First-principles data

C2INO [P-1] by PET-OMat-S+D3(BJ) (machine-learned potential) (remark: without LO-TO splitting) => highest-frequency Γ mode without LO–TO splitting 2244 1/cm
β-divanadium pentoxide, (001)-plane biaxial strain: +1.2% by rVV10 (remark: without LO-TO splitting) => highest-frequency Γ mode without LO–TO splitting 1042 1/cm [observed: unstrained V2O5 (P21/m): highest zone-centre phonon = 1017 cm⁻¹ (powder, Raman spectroscopy)]
Zr5Hg [P4/mmm], using the Zr5Zn cell parameters by r2SCAN (remark: without LO-TO splitting) => highest-frequency Γ mode without LO–TO splitting 208 1/cm
ordered Cd0.2Hg0.4Zn0.4Se [R3m], ε_biax = +3.6% in the (0001) plane, all other strains zero by PBEsol (remark: without LO-TO splitting) => highest-frequency Γ mode without LO–TO splitting 205 1/cm
ordered PbZnS0.5Se1.5 [Pm] by MACE-MPA-0 (machine-learned potential) (remark: without LO-TO splitting) => highest-frequency Γ mode without LO–TO splitting 242 1/cm
Yb2ScInO [P4/mmm] by PBEsol (remark: without LO-TO splitting) => highest-frequency Γ mode without LO–TO splitting 358 1/cm
ordered Cd0.75Zn0.25O [Pm] by SOGGA11 (remark: doubtful: the differences between the cells may be largely numerical noise or rounding; without LO-TO splitting) => highest-frequency Γ mode without LO–TO splitting 451 1/cm
TeCl3 [Cm], pressure: 4 GPa by r2SCAN+D3(BJ) (remark: without LO-TO splitting) => highest-frequency Γ mode without LO–TO splitting 331 1/cm
Y4Se3SCl4 [Fmm2] by r2SCAN+D3(BJ) (remark: without LO-TO splitting) => highest-frequency Γ mode without LO–TO splitting 281 1/cm
tin(II) oxide [Pmn2_1], (001)-plane biaxial strain: +1% by r2SCAN+rVV10 (remark: without LO-TO splitting) => highest-frequency Γ mode without LO–TO splitting 523 1/cm
SrInGa [P3m1] by HSE06 (remark: doubtful: it relaxed to a cell whose proportions differ from the given one's by over 8%; without LO-TO splitting) => highest-frequency Γ mode without LO–TO splitting 195 1/cm
Heusler MnCo2Sb by r2SCAN (remark: without LO-TO splitting) => highest-frequency Γ mode without LO–TO splitting 240 1/cm
SrPdCu4 [P-6m2] by HSE06 (remark: without LO-TO splitting) => highest-frequency Γ mode without LO–TO splitting 221 1/cm
BaFeO3 [Pm-3m], (001)-plane biaxial strain: -1.5% by HSE06 (remark: without LO-TO splitting) => highest-frequency Γ mode without LO–TO splitting 470 1/cm
gamma titanium monoaluminide by WC (remark: without LO-TO splitting) => highest-frequency Γ mode without LO–TO splitting 311 1/cm
Cd5MgS4Se2 [Pmm2] by SevenNet-0 (machine-learned potential) (remark: without LO-TO splitting) => highest-frequency Γ mode without LO–TO splitting 298 1/cm
ordered AuAlSTe0.5Se0.5 [P1] by PET-OMAD-S (machine-learned potential) (remark: without LO-TO splitting) => highest-frequency Γ mode without LO–TO splitting 414 1/cm
elemental sulfur [P3_221], +1.5% axial strain along [0001] at fixed cross-section by rVV10 (remark: doubtful: it relaxed to a cell whose proportions differ from the given one's by over 8%; without LO-TO splitting) => highest-frequency Γ mode without LO–TO splitting 468 1/cm [observed: unstrained S (Fddd): highest zone-centre phonon = 477 cm⁻¹ (the highest of the modes with A_g symmetry, below 20 K, by vibrational spectroscopy)]
GaBAs2 [R3m], pressure: 7.5 GPa by MACE-MPA-0 (machine-learned potential) (remark: without LO-TO splitting) => highest-frequency Γ mode without LO–TO splitting 431 1/cm
ordered Sc0.75Al0.25N [Pm-3m], -1.5% uniaxial deformation along [001] by PBEsol (remark: without LO-TO splitting) => highest-frequency Γ mode without LO–TO splitting 585 1/cm
In6AlP7 [R3m] by PBEsol (remark: without LO-TO splitting) => highest-frequency Γ mode without LO–TO splitting 433 1/cm
Ca3Zn2Ga [P4/mmm], (100)-plane biaxial strain: +1% by HSE06 (remark: without LO-TO splitting) => highest-frequency Γ mode without LO–TO splitting 179 1/cm
PbSiGe2 [C2/m] by r2SCAN (remark: without LO-TO splitting) => highest-frequency Γ mode without LO–TO splitting 375 1/cm
indium sesquitelluride [P2_1/m], using the Sc2Te3 cell parameters by PBEsol (remark: without LO-TO splitting) => highest-frequency Γ mode without LO–TO splitting 167 1/cm